| crystal | space group | system | measured | functional | remark | result |
|---|---|---|---|---|---|---|
| boron arsenide (BAs) | No. 194 | free-standing 2D crystal, 2-layer-thick film | - | rev-vdW-DF2 | doubtful: the gap is so narrow that the bands may be inverted | electron effective mass 0.05 m_e |
| CdGeMgO₆Sn | No. 146 | - | - | GGA-PBEsol | - | hole mass (harmonic mean over directions) 1.944 m_e; shear modulus (Hill average) 87.08 GPa; Young's modulus (Hill average) 224.7 GPa; elastic constant C11 320.0 GPa; elastic constant C12 135.5 GPa; elastic constant C13 110.9 GPa |
| (001) Ge₂O₆Ti surface | No. 5 | 5.8 Å thick film | - | revPBE | - | calculated smallest direct gap 2.447 eV |
| (112̄0) ferroelectric lithium niobate surface | No. 161 | 7.8 Å thick film | - | vdW-DF2 | doubtful: it includes the strain energy of another functional's geometry | surface energy 1.2 J/m2 |
| GaAl3N4 | P-43m | neutral N vacancy, 32-atom cell, from the pure elements | - | GGA-PBE | doubtful: it includes the strain energy of another functional's geometry | formation energy 5.4 eV |
| zinc-blende magnesium selenide | - | neutral Se self-interstitial, 32 atoms/cell | undoped MgSe (zinc blende, F-43m): band gap 4.05 eV (300 K) | PW91 | - | calculated widest gap near the Fermi level 2.009 eV; calculated gap between filled and empty levels 2.009 eV |
| ZrGeO4 | I41/a | - | - | GGA-PBE | doubtful: it includes the strain energy of another functional's geometry | formation energy -2.5 eV/atom |
| (110) CuW surface | No. 123 | 11.2 Å thick film | - | GGA-PBEsol | - | density of states within about 0.2 eV of the Fermi level 0.831 states/eV per atom |
| TiSiC2 | P3m1 | P substituting for C (site 2 of 6), 1 in 24 | - | r²SCAN | - | lattice constant a 3.197 Å; lattice constant c 16.19 Å; mean distance from the doped site to its 4 nearest neighbours 2.301 Å; change in volume per atom 2.157 % |
| NiAs-type platinum monobismuthide | - | - | - | LDA | - | formation energy -0.3 eV/atom |
| (100) MnPV surface | No. 129 | 3.5 Å thick film | - | revPBE | doubtful | magnetic moment 1.0 μB/atom |
| GeLiNaS₄Sr | No. 82 | - | - | PET-OMAD-S (machine-learned potential) | - | bulk modulus 39 GPa |
| AlInN₃Sc | No. 156 | neutral vacancy on the Al sublattice, 24 atoms/cell | - | HSE | doubtful: the moment doesn't fit the electron count, so bands are partly filled on this k-mesh | calculated widest gap near the Fermi level 1.318 eV; calculated gap between filled and empty levels 0.000 eV; net spin moment of the cell 1.999 μB; largest spin moment on one atom 0.439 μB |
| Na2HF | P4/mmm | (110) surface, 4.7 Å film | - | SevenNet-l3i5+D3(BJ) (machine-learned potential) | - | surface energy 0.4 J/m2 |
| CdI2-type platinum dioxide | - | free-standing 2D crystal, 2-layer-thick film | - | PBE+D3(BJ) | - | electron affinity 5.4 eV |
| Bi₂InSbTe₆ | - | neutral vacancy on the Te sublattice (next to 4 Bi, 1 In and 1 Sb) in a sheet, 20 atoms/cell | - | GGA-PBE | - | calculated gap between filled and empty levels 0.000 eV |
| Al₂Ga₂Sr | No. 12 | - | - | PW91 | - | density of states within about 0.4 eV of the Fermi level 0.257 states/eV per atom |
| CsFLaN | No. 160 | - | - | RPBE | - | lowest optical phonon at the zone centre (negative if imaginary) 41.76 cm⁻¹ |
| perovskite cesium calcium chloride | - | - | - | GGA-PBE | - | volume 33 Å³/atom |
| (110) Al₂AsP surface | No. 31 | 10.2 Å thick film | - | HSE06@PBE | - | ionization potential 5.9 eV |
| beta-strontium disilicide | - | - | formation enthalpy -120.9 kJ/mol (298 K, Knudsen effusion mass spectrometry and weight loss) | optB88-vdW | - | formation energy -0.3 eV/atom |
| (110) C₂TaZr surface | No. 123 | 6.9 Å thick film | - | GGA-PBE | - | mean distance to the nearest neighbour 2.233 Å; distance between the film's outermost nuclei 4.662 Å; shortest distance between two atoms 2.101 Å |
| GeSn | No. 186 | - | - | PET-OMAD-S (machine-learned potential) | - | bulk modulus 48 GPa |
| rock-salt strontium selenide | - | neutral Se self-interstitial, 32 atoms/cell | undoped SrSe (Fm-3m): band gap 3.81 eV (single crystal, optical spectra) | PBE+D3(BJ) | - | calculated widest gap near the Fermi level 2.306 eV; calculated gap between filled and empty levels 2.306 eV |